Simulation summary

compound	symmetry	system	theory	average volume per atom [Å3/atom]	lab value
intermetallic V3Cu	Cmmm	at 10 GPa	MS-B86bl	12.2	-
KFeO6Cl	P312	-	HSE	12.7	-
L21 AlRu2Nb	-	uniaxial strain ε = -0.8% along [001]	r²SCAN	14.5	unstrained AlRu2Nb (Fm-3m): volume = 14.43 Å³/atom (diffraction)
Ru3As7P5	P1	-	r²SCAN+D3(BJ)-ATM	17.4	-
ordered ZrSb0.5P0.5	P63/mmc	-	rSCAN	21.2	-
intermetallic HfCd	P4/nmm	-	r²SCAN	21.3	-
Hf4C2SbP	P-6m2	-	HISS	16.1	-
intermetallic ZnMg2	I4/mcm	-	GGA-PBEsol	19.3	-
Rb2AsBr5	I4mm	-	GGA-PBEsol	35.6	-
gallium aluminum phosphide (GaAl2P3)	P3m1	(0001)-plane biaxial strain: -2.4%	GFN1-xTB (tight binding)	21.0	-
cobalt zinc silicide (Co2ZnSi2)	P4/mbm	-	GGA-PBEsol	11.4	-
ordered Cd0.75Zn0.25S0.125Se0.875	P3m1	(0001)-plane biaxial strain: +3%	BEEF-vdW	29.5	-
intermetallic Mo2RhCo	Pmmm	-	PET-OMat-S (machine-learned potential)	13.9	-
FePSe	Pmn21	-	DFT-LDA	14.1	-
intermetallic Ti4Al3	P6/mmm	-	HSE12s+SOC	16.0	-
yttrium scandium oxide (YSc3O8)	Cm	(010)-plane biaxial strain: +1.6%	r²SCAN	11.3	-
magnesium niobium antimonide (MgNbSb)	P4/nmm	-	rSCAN	21.5	-
intermetallic Pd7Ag	Fm-3m	-	GFN1-xTB (tight binding)	16.2	-
intermetallic VZnAl2	I-4m2	-	WC	14.1	-
intermetallic Ti2Ru3Al	P4/mmm	(001)-plane biaxial strain: +1.2%	MS-B86bl	14.3	-
Al2TeSe4	I4/m	-1% uniaxial strain along [110]	GGA-PBEsol	24.9	-
ordered NbAs0.25P0.75	Pmm2	(001)-plane biaxial strain: -1.5%	r²SCAN	16.1	-
In4GaAs3N2	Imm2	-	GGA-PBEsol	21.1	-
copper chromium sulfide (Cu2CrS4)	P-42m	(001)-plane biaxial strain: +2%	r²SCAN+rVV10	20.4	-
gadolinium scandium nitride (Gd3ScN)	Pm-3m	-	GGA-PBEsol	23.1	-
SnPb2SSe2	P-3m1	-	PET-MAD-S 1.6 (machine-learned potential)	27.9	-
La2Y2PSbBi2	P2/m	-	r²SCAN	31.5	-
In3BAsSb3	R3m	-	r²SCAN	29.2	-
PbSnSSe	Cm	-	r²SCAN	27.5	-
strontium peroxide	Pa-3	-	HSE	15.9	SrO2 (I4/mmm): volume = 13.76 Å³/atom (diffraction)
barium zincate	Cmcm	at 8 GPa	r²SCAN	14.5	BaZnO2 (P3121) at ambient pressure: volume = 16.84 Å³/atom (diffraction)
rubidium silver gold sulfide (RbAg2AuS2)	C2/m	(010)-plane biaxial strain: -0.8%	r²SCAN	28.1	-